Computed values

Q: What does DFT-HSE06 give for BaNb2O6 (space group P63/mcm)?
A: The calculated bandgap is 4.9 eV.
When BaNb2O6 (C2221) is measured, the band gap is 3.84 eV (powder, diffuse reflectance).